Computed values

cubic ZrB12 in Fm-3m, No. 225 | PBEsol | theoretical electronic band gap 0.00 eV; vs lab value: band gap = 0 eV (a metal, no gap)
Al2S3 in Cc, on the lattice of Ga2S3 | PBE+D3(BJ) | theoretical electronic band gap 2.76 eV; vs lab value: unstrained Al2S3 (P61): band gap = 4.1 eV
Cs2AgLaCl6 in Fm-3m | RPBE | theoretical electronic band gap 3.56 eV
WSeTe in P-3m1, +1% biaxial strain in the (0001) plane | LDA | theoretical electronic band gap 0.55 eV
trigonal W4Se7Te in P3m1, No. 156 | PBE | theoretical electronic band gap 0.68 eV
orthorhombic AuCu in Pmmn, No. 59 | PW91+SOC | theoretical electronic band gap 0.00 eV
orthorhombic HfTiZr2O8 in C222, No. 21 | vdW-DF-cx | theoretical electronic band gap 3.01 eV
hexagonal ScAl2Sb3 in P-6m2, No. 187 | MS2 | theoretical electronic band gap 0.00 eV
orthorhombic RbAlF4 in Pmmn, No. 59 | PW91 | theoretical electronic band gap 7.38 eV
quartz (SiO2) in P3221, No. 154, -1.2% biaxial strain in the (0001) plane | PBEsol | theoretical electronic band gap 5.75 eV; vs lab value: unstrained SiO2 (quartz, P3121): band gap = 9.0 eV (approximate)
TaMo3C4 in Pm-3m | PBE | theoretical electronic band gap 0.00 eV
CeAgSn in P63mc | r2SCAN | theoretical electronic band gap 0.00 eV
cubic perovskite BaTiO3, -1.2% biaxial strain in the (001) plane | PBE | theoretical electronic band gap 1.73 eV; vs lab value: unstrained BaTiO3 (Pm-3m): band gap = 3.41 eV (thermal gap from high-temperature equilibrium conductivity (above 600 C), conductivity minimum vs PO2)
rhombohedral Hf3W3Ga2 in R32, No. 155 | LAK | theoretical electronic band gap 0.00 eV
W2S3Se in P3m1, at 1.5 GPa | GW (G0W0 from PBE) | theoretical electronic band gap 1.12 eV
rhombohedral LiPTe2 in R3m, No. 160 | PBE | theoretical electronic band gap 0.00 eV
monoclinic HfTiRu2O8 in P2/m, No. 10, -1.2% uniaxial strain along [100] | PBE | theoretical electronic band gap 0.00 eV
trigonal Sn3SSe5 in P3m1, No. 156, -1.5% uniaxial strain along [0001] | LDA | theoretical electronic band gap 0.25 eV; vs lab value: unstrained Sn3SSe5 (alloy, P-3m1): optical gap = 1.41 eV (300 K, piezoreflectance)
NbWS3Se in P3m1, -1.5% biaxial strain in the (0001) plane | rev-vdW-DF2 | theoretical electronic band gap 0.00 eV
hexagonal Zn3GaPAs2 in P-6m2, No. 187 | WC | theoretical electronic band gap 0.00 eV
vacancy-ordered double perovskite Rb2SnBr6, at 4 GPa | HSE06@PBE | theoretical electronic band gap 1.75 eV
rhombohedral InGaNSb in R3m, No. 160, -1% biaxial strain in the (0001) plane | r²SCAN+D3(BJ) | theoretical electronic band gap 0.00 eV
monoclinic LuAlSe3 in C2/m, No. 12 | PBE0@PBE | theoretical electronic band gap 2.73 eV
tetragonal HfTiO4 in I-4m2, No. 119, at 10 GPa | GW (G0W0 from PBE) | theoretical electronic band gap 4.07 eV; vs lab value: HfTiO4 (orthorhombic, Pbcn): optical gap = 3.42 eV (film, as deposited, indirect allowed transition, XPS Hf:Ti 0.48:0.52, optical absorption)
hexagonal MoSn2 in P6222, No. 180 | LDA | theoretical electronic band gap 0.17 eV
monoclinic InGa2AlO6 in Cm, No. 8, -1.6% biaxial strain in the (001) plane | PBE | theoretical electronic band gap 2.47 eV
rhombohedral Pb3HgSeTe3 in R3m, No. 160 | PBEsol | theoretical electronic band gap 0.54 eV
trigonal HfTiSi2C4 in P3m1, No. 156, -3% biaxial strain in the (0001) plane | B3LYP | theoretical electronic band gap 2.17 eV
Hf4SSe5Te2 in Pm | PBE | theoretical electronic band gap 0.00 eV
ScCrGe2 in Cmcm | PBEsol | theoretical electronic band gap 0.00 eV
trigonal Ga2CO in P3m1, No. 156 | r2SCAN | theoretical electronic band gap 0.00 eV
Li3Fe3PdO8 in R-3m, -0.8% biaxial strain in the (0001) plane | PBEsol | theoretical electronic band gap 0.00 eV